First-principles data

CSiO₄ (No. 216) by MACE-MPA-0+D3(BJ) (machine-learned potential) → lowest optical phonon at the zone centre (negative if imaginary) -208.8 cm⁻¹
selenium (No. 148) by LDA → energy relative to the P3221 structure 40.72 meV/atom, shear modulus (Hill average) 21.21 GPa, Young's modulus (Hill average) 51.14 GPa, Poisson's ratio (Hill average) 0.206 [experiment: Se (amorphous): shear modulus = 3.7 GPa, Young's modulus = 10 GPa, Poisson's ratio = 0.33]
SnSi4C3Ge2 (P3m1) by r2SCAN (remark: doubtful: it includes the strain energy of another functional's geometry) → formation energy 0.14 eV per atom
Ti₃CuAl₂ (No. 10), +1% equibiaxial strain in (001) by PBE → volume 15.8 Å³ per atom
cadmium zirconate (No. 161), -1.5% [1-100] uniaxial strain by PBE → mean electron effective mass 0.42 electron masses
TaHf₂NbSi₄ (No. 47) by r2SCAN → density of states within about 0.2 eV of the Fermi level 0.411 states/eV per atom
RbKBrI (No. 123) by PBE → lattice constant a 5.011 Å, lattice constant c 7.210 Å, density 3.039 g/cm³, mean distance to the nearest neighbour 3.543 Å, shortest distance from Br to its first shell of neighbours 3.543 Å, longest distance from Br to its first shell of neighbours 3.605 Å
KBaTiBiO₆ (No. 216), under 12 GPa pressure by PBEsol+D3(BJ)-ATM → calculated smallest direct gap 1.448 eV
SnGeSi4 (Imm2) by PBE (remark: doubtful: it includes the strain energy of another functional's geometry) → formation energy 0.11 eV per atom
Te₂V₂O₉ (No. 43) by HSE06 → calculated smallest direct gap 3.362 eV [experiment: band gap = 2.0 eV (single crystal, absorption edge)]
Sr₂TiSnO₆ (No. 87), +3% [001] uniaxial strain by rev-vdW-DF2 → calculated smallest direct gap 2.707 eV
delafossite PdCoO₂ by PBE → volume 10.5 Å³ per atom
ordered Sn₀.₂Ge₀.₈Se (No. 8), -1% equibiaxial strain in (001) by PBEsol → energy relative to the unstrained cell 1.446 meV/atom, mean in-plane stress, positive in tension -0.974 GPa
MnPd₂Al (No. 139) by LDA (remark: not the ground state) → density of states within about 0.4 eV of the Fermi level 0.549 states/eV per atom, largest spin moment on one atom 3.606 μB [experiment: MnPd2Al (cubic, Pm-3m): ordered moment = 4.4 μB (for Mn, 4.2 K)]
AuBr (P42/ncm), +2.4% biaxial strain in the (001) plane by LDA → calculated smallest direct gap 1.469 eV
rock salt tin antimonide by r2SCAN → density of states within about 0.2 eV of the Fermi level 0.401 states/eV per atom, mean Fermi velocity 14.10 10⁵ m/s
ordered Ga₀.₂₅Al₀.₇₅As (No. 8), under +1.5% shear between [001] and [010] by GLLB-SC → mean electron effective mass 0.17 electron masses
Pb₂SnTiO₆ (No. 99) by r2SCAN → mean electron effective mass 0.55 electron masses
gallium-I, +0.5% equibiaxial strain in (100) by PBE → calculated band gap 0.00 eV [experiment: unstrained Ga (Cmce): band gap = 0 eV (a metal, no gap)]
ZrTi₂N₃ (No. 164), -1.5% equibiaxial strain in (10-10) by PET-OMat-S (machine-learned potential) → energy relative to the unstrained cell 7.157 meV/atom, mean in-plane stress, positive in tension -7.444 GPa
BiSb₇Te₁₂ (No. 160), -1% equibiaxial strain in (0001) by PET-OMAD-S+D3(BJ) (machine-learned potential) → volume 29.6 Å³ per atom
TiCu (No. 166) by EAM (force field) (remark: doubtful: it relaxed to a cell whose proportions differ from the given one's by over 8%; without LO-TO splitting) → highest zone-center phonon frequency 284 cm⁻¹
TiReFeRh (No. 99) by LDA (remark: doubtful) → spin polarisation near the Fermi level -3.57 %
In₂Ga₂SSe₃ (No. 156), +1% [1-100] uniaxial strain by PET-MAD-S 1.6+D3(BJ) (machine-learned potential) → volume 26.1 Å³ per atom
InTe, sheet, on the lattice of InSe by PBE (remark: without LO-TO splitting) → highest zone-center phonon frequency 212 cm⁻¹
Co₂FeAl (No. 225) by PBE → net magnetic moment 1.23 μB per atom [experiment: saturation moment per atom = 1.38 μB (at 4.2 or 5 K)]
ordered Sc₀.₈₇₅Al₀.₁₂₅N (No. 12) by r2SCAN → hole mass (harmonic mean over directions) 0.382 m_e
TiNbSi₂ (No. 166) by PBEsol → lowest optical phonon at the zone centre (negative if imaginary) 195.5 cm⁻¹
Hf2AgCd (P4mm) by PBE → elastic constant C13 83.19 GPa, elastic constant C33 118.8 GPa, elastic constant C44 68.06 GPa, Poisson's ratio (Hill average) 0.298, longitudinal speed of sound in a polycrystal 3.679 km/s, transverse speed of sound in a polycrystal 1.972 km/s
Fe₄Co₃Ni (No. 123) by PBEsol → formation energy 0.00 eV per atom
K₂AuBiI₆ (No. 225), in the unit cell of K₂AgBiI₆ by PBEsol → mean distance to the nearest neighbour 3.166 Å, mean distance from the Au site to its 6 nearest neighbours 2.886 Å
Mg3Cd2O5 (Immm), +1% biaxial strain in the (001) plane by LDA → volume 10.9 Å³ per atom